Calculated properties

AM05 predicts that hexagonal lanthanum oxide has a cell parameter a of 3.907 Å and a lattice constant c of 6.064 Å. Experimentally, it has a = 3.937, c = 6.13 Å (hexagonal). PBE0 gives fersmite (calcium metaniobate) (geometry optimized with r2SCAN) a theoretical band gap of 6.11 eV. PBE0 predicts that NiTa2O6 [P42/mnm] (on the r2SCAN+U structure) has a theoretical band gap of 5.19 eV. RPBE gives thallium gallium telluride [I4/mcm, No. 140] an average volume per atom of 35.1 Å³/atom. Measurements on it find a volume of 30.48 Å³/atom (diffraction). vdW-DF-cx predicts that spinel CdCr2Se4 [Fd-3m] has a B0 of 73 GPa. Experimentally, it has a bulk modulus of 81 GPa (powder, 300 K, synchrotron XRD in helium). vdW-DF3-opt2 predicts that BaZnF4 [Cmc21] has a heat of formation of -3.26 eV per atom. MS2 gives KP₃Si₂ [C2/c, No. 15] a cell parameter a of 10.155 Å, a b-axis lattice constant of 10.154 Å, a lattice constant c of 21.123 Å and a unit-cell angle β of 96.90 degrees. HSE06+D3 gives greenockite (cadmium sulfide) a highest zone-centre mode frequency (LO/TO splitting included) of 312 cm-1. Experimentally, it has a zone-centre LO phonon of 305 cm⁻¹.